GdPdSn (Pnma): calculated and measured properties

Volume: calculated: r2SCAN meta-GGA 22.48 Å³/atom; PBE+U 22.91 Å³/atom; GGA-PBE 22.87 Å³/atom | expt.: 22.08 Å³/atom (diffraction)